r2SCAN+rVV10 gives BaAu2GeSe4 (I222) a shear modulus μ of 10 GPa and an elastic modulus of 28 GPa.
G0W0@r2SCAN, with spin-orbit coupling where it matters, averaged at 300 K, over all directions predicts that Ag2CdSnTe4 (I-42m) has an avg. mh* at the G0W0 level of 0.444 m₀.
r2SCAN predicts that chalcopyrite ZnGeP2 (I-42d) has a lattice thermal conductivity along the a axis at 300 K from the Boltzmann transport equation with r2SCAN of 41.46 W/(m·K), a lattice thermal conductivity along the b axis at 300 K (BTE, r2SCAN) of 41.46 W/(m·K), a lattice thermal conductivity along [001] at 300 K obtained by solving the BTE with r2SCAN force constants of 41.46 W/(m·K), a cutoff MFP giving half of the total lattice thermal conductivity at 300 K by the BTE with the r2SCAN meta-GGA of 502.1 nm, a lattice contribution to the thermal conductivity at 300 K (directional average, single isotope per element, r2SCAN + BTE) of 45.06 W/(m·K) and a four-phonon scattering rate of heat-carrying phonons normalized to their total rate at 300 K (Boltzmann equation, r2SCAN functional) of 8.0 %. Experiment gives ZnGeP2 (I-42d) a thermal conductivity of 35 W/(m K) (in the basal plane, 300 K) and a thermal conductivity of 36 W/(m K) (chalcopyrite, single crystal, along c).
r2SCAN gives WMo (Fd-3m) a magnetic moment per atom of 0.0 μB per atom.
r2SCAN predicts that TbNi3CuB (P6/mmm) has an unscreened plasma frequency ωp from the r²SCAN functional of 4.34 eV, an electrical resistivity of a square nanowire 8 nm wide at 300 K (r2SCAN) of 18.5 μΩ·cm, a ρph(77 K) from Ziman's formula with r2SCAN of 2.21 μΩ·cm, a τ_Drude (300 K, r2SCAN) of 16.5 fs, a temperature coefficient of the phonon-limited resistivity at 300 K in r2SCAN of 0.391 % per K and a maximum-to-minimum directional resistivity ratio from the r²SCAN functional of 1.64.
HSE06, with r2SCAN's spin-orbit correction gives CdZn4Se5 (I-4m2) a calculated absorber energy bandgap (Eg) in the photodiode of 1.94 eV.
r2SCAN+rVV10 gives Cu3AsTe4 (I-42m) a bulk modulus of 60 GPa.
r2SCAN predicts that NpNiRu (Imma) (remark: the magnetic order is undecided) has a maximum atomic magnetic moment μ_max of 3.23 μB, a magnetic polarization J of 0.00 T, an absolute DOS spin polarization at EF of 0.00 % and an energetic preference for ferromagnetism over the lowest-lying alternative ordering of -1 meV per magnetic atom.
r2SCAN predicts that the (112) surface of Rh2HfSi (Cmcm) has a WF of 4.6 eV.
r2SCAN+rVV10 predicts that a (401)-oriented SrPd2Sn4 surface (Cmcm) has a surface formation energy of 0.9 J/m^2.
HSE06, on the structure from r2SCANh, of the electrons alone, at long wavelengths gives PbGa2O5 (Cmcm) a n (HSE06) of 2.045 and a HSE06 birefringence of 0.158.
r2SCAN+rVV10 gives ScGe3Te6 (P21/m) an atomic volume of 29 Å3/atom.
ensemble Monte Carlo (on r2SCAN's valleys corrected by HSE06) predicts that Mg3ZnO4 (Pm-3m) has an electron mobility parallel to the electric field (Monte Carlo) of 320 cm² V⁻¹ s⁻¹, an average energy per electron in an electric field of 300 kV/cm of 0.094 eV, an electron ⟨v⟩ over the first 50 nm travelled at F = 300 kV/cm of 1.77 10⁷ cm/s and an electron drift velocity at 300 kV/cm of 1.84 10⁷ cm/s.
Meep, on r2SCAN with the gap of HSE06 predicts that Sr3Ga4O9 (Cmm2) has a WGP ER (λ = 193 nm) of 7.7 dB and a wire-grid transmission for the passed polarisation at 193 nm of 62 %.
LAK predicts that ScAsTe (Pnma) has a calculated energy gap at the LAK level of 0.33 eV.
an optimally tuned hybrid (PBE-based, with a spin-orbit correction) predicts that CdAs2O6 (P-31m) has an excess of the minimum direct energy gap over Eg as predicted by the optimally tuned hybrid of 0.44 eV.
HSE06 gives 2H-PbI2 a calculated band-gap energy of 2.9 eV. Measurements on it find a band gap of 2.6 eV (300 K).
HSE06 predicts that chalcopyrite ZnSiAs2 (I-42d) has an electron Fermi-surface complexity factor calculated with the HSE06 hybrid functional of 1.9, a minimum eigenvalue of the electron effective mass tensor at the HSE06 level of 0.29 m₀, an effective mass m* of electrons along the axis of largest mass from the HSE06 hybrid functional of 0.58 m₀, a min[E_CB2(k) − E_CB1(k)] for k near the CBM (HSE06) of 0.17 eV, an assured electron complexity factor (HSE06) of 1.3 and an assured DOS mass md* for electrons from HSE06 of 0.43 m₀.
G0W0@r2SCAN (with r2SCAN's spin-orbit coupling added) predicts that BaLa4Ti4O15 (P3c1) has a calculated Eg^dir (G0W0+SOC) of 4.98 eV and a calculated difference between the direct and fundamental band gaps (G0W0+SOC) of 0.04 eV.
full matrix elements in PBEsol, on HSE06's bands gives stannite-type CuZn2GaSe4 a full-matrix-element electron mobility of 1200 cm² V⁻¹ s⁻¹ and a hole mobility μh (full matrix elements) of 92 cm² V⁻¹ s⁻¹.
r2SCAN+U gives Mg30MnNbO32 (P4/mmm) a thermal-conductivity-weighted median phonon mean free path Λ50 at 300 K (Boltzmann transport, r2SCAN with Hubbard U) of 129.4 nm and a relative weight of four-phonon processes in the scattering of heat-conducting phonons at 300 K (r2SCAN+U Boltzmann transport) of 3.2 %.
r2SCAN predicts that Zr5C3N2 (R-3m) has an atomic volume of 13 Å3/atom.
Boltzmann equation in r2SCAN, with Sn's mass set to 72.6 gives OsSn (P213) (temperature: 300, mass of: Sn, mass: 72.6) a κl,avg (300 K, BTE, r2SCAN, mass of one element modified) of 3.86 W/(m·K), a r2SCAN Boltzmann-transport lattice thermal conductivity κl along the best-conducting direction at 300 K after mass substitution on one element of 3.86 W/(m·K), a minimum over directions of the lattice thermal conductivity κl at 300 K from r2SCAN Boltzmann transport with mass substitution on one element of 3.86 W/(m·K), a lattice thermal conductivity anisotropy κ_max/κ_min at 300 K with one element's mass changed (BTE, r2SCAN) of 1.00, a direction-averaged κL at 300 K without isotope scattering (r2SCAN phonon BTE, modified atomic mass for one element) of 3.88 W/(m·K) and an average phonon linewidth-to-frequency ratio at 300 K from the r2SCAN Boltzmann transport equation with the mass of one element modified of 1.66 %.
r2SCAN gives Y4CN (Imma) a current spin polarisation (positive for majority spin) of 0.00 %, a minimum directional plasma frequency of 2.54 eV, a free-carrier plasma frequency along the direction where it is highest of 2.64 eV, a ρλ product of 23.1 10⁻¹⁶ Ω m², a best-axis ρλ product of 21.3 10⁻¹⁶ Ω m² and a resistivity × electron MFP, worst axis of 24.8 10⁻¹⁶ Ω m².
r2SCAN+rVV10 predicts that RbPb2Sn2 (I4/mmm) has a magnetic moment per atom of 0.0 μB per atom.
HSE06 predicts that MgHg2Te3 (Cc) has a calculated smallest valence-to-conduction band separation at the same k-point of 0.99 eV and a calculated electronic band gap Eg with SOC included of 0.70 eV.
r2SCAN predicts that the (10-17) surface of K2VTe3O12 (R-3m) has a surface formation energy of 0.7 J/m^2.
r2SCAN gives ZrSb (P213) a shear modulus μ of 61 GPa and an elastic modulus of 155 GPa.
r2SCAN predicts that Fe3Co4Si (R-3m) has a maximum atomic magnetic moment μ_max of 3.16 μB, a magnetic polarization J of 2.03 T, an absolute DOS spin polarization at EF of 18 % and an energetic preference for ferromagnetism over the lowest-lying alternative ordering of 84 meV per magnetic atom.
strained cells' levels (r2SCAN, without spin-orbit coupling) predicts that Mg8ZnN6 (P63/mcm) has a CBM deformation potential E_def of 2.7 eV.
HSE06 predicts that ScInS3 (Fddd) has a calculated smallest valence-to-conduction band separation at the same k-point of 2.15 eV.
r2SCAN gives orthorhombic perovskite SrZrO3 (Pnma) a formation energy of -3.6 eV/atom. Experimentally, it has a formation enthalpy of -1767.3 kJ/mol (298 K).